DFT results

Compound	Symmetry	System	Functional	Result	experiment
tetragonal AlHg2CuTe4	I-4	-	hybrid DFT (HSE06)	calculated band gap 1.02 eV	-
tetragonal Pd3Li4	I4/mmm	wavelength: 2480, thickness: 10	DFT (r2SCAN)	least plasma energy over polarisations 5.45 eV; ratio of the second-greatest to the greatest of the three principal plasma energies 1; reflectance at 2480 nm 92 %; plasmonic quality −ε1/ε2 at 2480 nm 2.17; lightness L* 79; redness a* 1	-
triclinic NbTiSbO6	P-1	-	HSE06, with a core hole and no reference	mean O 1s binding energy with a core hole in HSE06 527.34 eV	-
BaGe2O5	Cmce	-	hybrid DFT (HSE06)	calculated least direct gap 3.91 eV; calculated band gap with spin-orbit coupling 3.91 eV	-
LiBi	P4/mmm	-	r2SCAN+rVV10	bulk modulus 39 GPa	-
rhombohedral NbLi6RbO6	R-3m	-	Boltzmann equation in the hybrid HSE06	share of the lattice thermal conductivity that is tunnelling between modes at 300 K by the Boltzmann equation in HSE06 8.87 %; ratio of the lattice thermal conductivity in HSE06 at 300 K in the best direction to that in the worst 1.08; lattice thermal conductivity in HSE06 at 300 K in the worst direction 6.32 W/(m K); mean width of the phonons, as a share of their frequency, in HSE06 at 300 K 2.0 %; mean lattice thermal conductivity at 300 K by the Boltzmann equation in HSE06 6.49 W/(m K)	-
monoclinic KYP4O12 (potassium yttrium polyphosphate)	C2/c	-	r2SCAN+rVV10	net moment 0.00 μB per atom	-
ZrMoP	P-62m	-	r2SCAN with the coupling to phonons	Sommerfeld coefficient γ in r2SCAN, with any correction for spin-orbit coupling 3.48 mJ/(mol K²)	-
trigonal InGeS3	P-31m	-	DD-RSH-CAM with spin-orbit coupling	calculated band gap 2.21 eV	-
almandine (Al2Fe3Si3O12)	-	-	HSE06, on the structure from r2SCAN+U, of the electrons alone, at long wavelengths	birefringence 0.000; refractive index 1.819	refractive index 1.83 (at 589 nm)
hexagonal Rh3Th7	P6_3mc	-	r2SCAN, with independent particles	film's extinction coefficient k at 365 nm 2.71; film's refractive index n at 365 nm 2.07	-
Na4CoO3	Cc	-	r2SCAN+U	largest longitudinal piezoelectric strain coefficient 14.21 pC/N; largest longitudinal piezoelectric stress coefficient 0.85 C/m²; largest transverse coefficient e31,f of a clamped film 0.64 C/m²; hydrostatic piezoelectric coefficient 6.4 pC/N; largest piezoelectric shear coefficient 16.5 pC/N	-
9R-barium manganese trioxide	-	gap: G0W0, wavelength: 365, period: 100, width: 30, height: 150	r2SCAN with the gap of VASP's G0W0@r2SCAN, with independent particles	film's refractive index n at 365 nm 2.93; film's extinction coefficient k at 365 nm 0.03	-
cubic SnNi4Sb12	Im-3	-	DFT (r2SCAN)	energy of formation -0.06 eV per atom	-
orthorhombic PtY3	Pnma	-	DFT (r2SCAN)	energy of formation -0.76 eV per atom	-
monoclinic In2ZnCu2S5	Cm	-	hybrid DFT (HSE06)	calculated band gap 1.16 eV	-
(110) cubic Ra2Ge surface	Fm-3m	-	DFT (r2SCAN)	work function 2.22 eV	-
Sc5As2	C2/c	-	DFT (r2SCAN)	density 4.15 g/cm³; energy above competing phases 38 meV/atom; cohesive energy 4.61 eV/atom; states at Fermi level 0.80 per eV per atom	-
monoclinic FeVO4 (iron(III) vanadate)	C2/m	temperature: 300	Boltzmann equation in PET-OMat, on a structure that the potential relaxed and DFT didn't	share of the lattice thermal conductivity that is tunnelling between modes at 300 K by the Boltzmann equation in a learned potential 12.17 %; share of the heat-carrying phonons' scattering that is by four-phonon collisions at 300 K by the Boltzmann equation in a learned potential 8.7 %; free path beyond which half of the heat is carried at 300 K by the Boltzmann equation in a learned potential 35.7 nm; lattice thermal conductivity along a at 300 K by the Boltzmann equation in a learned potential 4.34 W/(m K); lattice thermal conductivity along b at 300 K by the Boltzmann equation in a learned potential 3.93 W/(m K); lattice thermal conductivity along c at 300 K by the Boltzmann equation in a learned potential 4.94 W/(m K)	-
LuPaO4	P4/mmm	-	Boltzmann equation in r2SCAN	share of the lattice thermal conductivity that is tunnelling between modes at 300 K by the Boltzmann equation in r2SCAN 5.45 %; ratio of the lattice thermal conductivity in r2SCAN at 300 K in the best direction to that in the worst 1.17; lattice thermal conductivity in r2SCAN at 300 K in the worst direction 9.29 W/(m K); mean width of the phonons, as a share of their frequency, in r2SCAN at 300 K 2.8 %; mean lattice thermal conductivity at 300 K by the Boltzmann equation in r2SCAN 10.37 W/(m K)	-
monoclinic CoCu2SiO5	C2/m	-	r2SCAN+U, with HSE06's ε∞	static permittivity 7.8	-
NiGeO3	R-3	start: r²SCAN	DFT (r2SCAN)	band gap of the r2SCAN run from which G0W0 starts 2.89 eV	-
cubic SnCu6O8	Fm-3m	-	r2SCAN+U	calculated band gap 1.20 eV	-
orthorhombic ordered MgSe0.8S0.2	Immm	-	AMSET without the carriers' screening of phonons (r2SCAN's bands fitted to HSE06's, with spin-orbit coupling)	mobility of electrons at 900 K by AMSET 14 cm²/(V s); peak power factor with electrons at 900 K by AMSET 8.6 μW/(cm K²); Seebeck coefficient with 10¹⁹ electrons per cm³ at 900 K by AMSET -374 μV/K; peak figure of merit with electrons at 900 K for an assumed lattice 0.50; mobility of electrons at 900 K by AMSET along the second-best axis 15 cm²/(V s); rate at which polar phonons scatter electrons in the pure crystal at 900 K 365.5 per ps	-